DFT results

Within r²SCAN, a Cr substitutional on Ga (CrGa) in β-gallium nitride (sublattice concentration 1/27) is found to have a computed largest energy gap near the Fermi level of 1.438 eV and a computed E_gap (HOMO-LUMO) of 0.000 eV. When undoped GaN (zincblende, F-43m) is measured, the band gap is 3.3 eV (0 K).

Within HSE, CsNa₂RbS₂ [No. 99] is found to have a computed largest energy gap near the Fermi level of 3.372 eV and a computed E_gap (HOMO-LUMO) of 3.372 eV.

Within HSE, a two-dimensional (2D) nanosheet of Ag₂I₆Te is found to have a computed largest energy gap near the Fermi level of 2.478 eV and a computed E_gap (HOMO-LUMO) of 2.478 eV.

Ti substituting for In (site 8 of 8) in In8As5Sb3 [Pm] (1 in 16) was studied in r2SCANh (remark: doubtful: the cell isn't fully relaxed), where its computed largest energy gap near the Fermi level equals 0.290 eV, its computed E_gap (HOMO-LUMO) equals 0.290 eV, its total spin moment per cell equals 1 μ_B and its largest on-site spin moment equals 0.917 μ_B.

Zn substituting for Li (site 1 of 2) in Li2BeSiTe4 [I-4] (1 in 8) was studied in HSE, where its computed largest energy gap near the Fermi level equals 1.968 eV and its computed E_gap (HOMO-LUMO) equals 0.000 eV.

Within r2SCAN+rVV10, a Mo substitutional on Mg (MoMg) in NaCl-type magnesium selenide (sublattice concentration 1/27) (remark: doubtful: the moment doesn't fit the electron count, so bands are partly filled on this k-mesh) is found to have a computed largest energy gap near the Fermi level of 1.944 eV and a computed E_gap (HOMO-LUMO) of 0.000 eV. Measurements on undoped MgSe (zinc blende, F-43m) find a band gap of 4.05 eV (300 K).

A neutral missing Ta atom (VTa) in tantalum pentoxide (Ta₂O₅) [No. 63] (42-site supercell) was studied in TPSSh (remark: doubtful), where its computed largest energy gap near the Fermi level equals 1.762 eV. In the lab, undoped Ta2O5 (phase not stated) shows a band gap of 4.2 eV (300 K).

Within HISS, Hf₂S₃Se₅Zr₂ [No. 1] is found to have a computed largest energy gap near the Fermi level of 1.296 eV and a computed E_gap (HOMO-LUMO) of 1.296 eV.

Within GGA-PBEsol, a neutral native S interstitial (Sᵢ) in CuHgIS [No. 33] (32-site supercell) is found to have a computed largest energy gap near the Fermi level of 0.534 eV and a computed E_gap (HOMO-LUMO) of 0.534 eV.

Within HISS, a Ni substitutional on Al (NiAl) (site 2 of 2) in grossite calcium dialuminate (sublattice concentration 1/16) is found to have a computed largest energy gap near the Fermi level of 4.191 eV, a computed E_gap (HOMO-LUMO) of 4.191 eV, a total spin moment per cell of 3 μ_B and a largest on-site spin moment of 2.136 μ_B.

CaMnP2O7 [P-1] was studied in HISS, where its computed largest energy gap near the Fermi level equals 6.566 eV, its computed E_gap (HOMO-LUMO) equals 6.566 eV and its largest on-site spin moment equals 4.498 μ_B.

Within HSE, a Zn substitutional on Si (ZnSi) in stannite Cu₂HgSiTe₄ [No. 121] (sublattice concentration 1/4) is found to have a computed largest energy gap near the Fermi level of 0.645 eV and a computed E_gap (HOMO-LUMO) of 0.000 eV.

A neutral Zn-on-Te antisite in Zn4S3Te [P-4m2] (32-atom cell) was studied in AM05+U, where its computed largest energy gap near the Fermi level equals 0.608 eV and its computed E_gap (HOMO-LUMO) equals 0.608 eV.

Si substituting for N in Sr2H3NO6 [P-62m] (25% Si) was studied in HISS, where its computed largest energy gap near the Fermi level equals 4.884 eV, its computed E_gap (HOMO-LUMO) equals 0.836 eV, its total spin moment per cell equals 1 μ_B and its largest on-site spin moment equals 0.282 μ_B.

A Pd substitutional on Sn (PdSn) in scrutinyite-type tin dioxide (sublattice concentration 1/8) was studied in DD-PBE0, where its computed largest energy gap near the Fermi level equals 3.722 eV and its computed E_gap (HOMO-LUMO) equals 3.722 eV. Experimentally, SnO2 (Pbcn) has a band gap of 3.74 eV (film, optical transmission).

Ni substituting for Zn in chalcopyrite ZnGeP2 [I-42d] (1 in 8) was studied in GGA-PBEsol (remark: doubtful: the moment doesn't fit the electron count, so bands are partly filled on this k-mesh), where its computed largest energy gap near the Fermi level equals 0.734 eV and its computed E_gap (HOMO-LUMO) equals 0.000 eV. When undoped ZnGeP2 (chalcopyrite, I-42d) is measured, the band gap is 2.2 eV (298 K).